Calculated properties

According to PET-OMAD-S (machine-learned potential), Cd2SeS (Cm) has a volume of 26.4 Å³ per atom.

According to r²SCAN, the lanthanum scandium germanide La3ScGe3 (P-6m2) has a volume of 28.9 Å³ per atom.

At the LDA level, In2GaP2As (I-4m2) shows a volume of 23.9 Å³ per atom.

According to GGA-PBE, the lithium aluminum oxide LiAlO2 (P41212) has a volume of 10.8 Å³ per atom. Measurements on it find a volume of 10.43 Å³/atom (345 K, diffraction).

According to SevenNet-0 (machine-learned potential), ordered Ge0.25Si0.75O2 (C2) has a volume of 15.4 Å³ per atom.

At the GGA-PBEsol level, ordered InP0.5Sb0.5 (P-4m2) shows a volume of 29.8 Å³ per atom.

According to PET-MAD-S 1.6 (machine-learned potential), PtPdSi2 (Pmn21) has a volume of 14.9 Å³ per atom.

At the GGA-PBE level, YRe2SiC (Cmcm) shows a volume of 15.6 Å³ per atom.

According to PET-OMat-S+D3(BJ) (machine-learned potential), rhombohedral NaNbO3 (R3c) has a volume of 12.2 Å³ per atom. Measurements on it find a volume of 11.93 Å³/atom (84 K, diffraction).

At the GGA-PBE level, ZrGe2Si3N8 (Pm) shows a volume of 12.4 Å³ per atom.

According to r²SCAN, Zn4Zr2SiGeN8 (P1) has a volume of 12.2 Å³ per atom.

At the GGA-PBEsol level, MgO (Fm-3m) shows a volume of 9.4 Å³ per atom. In experiments on it, the volume is 9.28 Å³/atom (77 K, diffraction).

At the r²SCAN level, ordered Cd0.5Zn0.5Te (P3m1) shows a volume of 31.8 Å³ per atom.

According to MACE-MPA-0 (machine-learned potential), Nb4PBr (P4mm) has a volume of 19.5 Å³ per atom.

At the MACE-MPA-0+D3(BJ) (machine-learned potential) level, ScSi2NbO8 (I-4m2) shows a volume of 10.7 Å³ per atom.

At the GGA-PBEsol level, Sn2STe (R-3m) shows a volume of 26.9 Å³ per atom.

At the GGA-PBEsol level, CoWMo2Si8 (Immm) shows a volume of 13.0 Å³ per atom.

According to MACE-MPA-0+D3(BJ) (machine-learned potential), Te5Se (C2) (remark: doubtful) has a volume of 29.3 Å³ per atom.

At the MACE-MPA-0 (machine-learned potential) level, Ta3AsP2 (Cm) shows a volume of 16.1 Å³ per atom.

At the GGA-PBEsol level, ZnPt (P213) shows a volume of 14.3 Å³ per atom. Experiment gives ZnPt (P4/mmm) a volume of 14.40 Å³/atom (diffraction).

At the GGA-PBEsol level, the indium bismuth telluride In2BiTe3 (P-3m1) shows a volume of 30.7 Å³ per atom.

According to GGA-PBE, Si2GeO6 (C2) has a volume of 13.7 Å³ per atom.

At the PET-OMat-S (machine-learned potential) level, Ge2Sb2S5 (Cm) shows a volume of 24.4 Å³ per atom.

At the GGA-PBE level, Nb3AsP2 (Imm2) shows a volume of 16.6 Å³ per atom.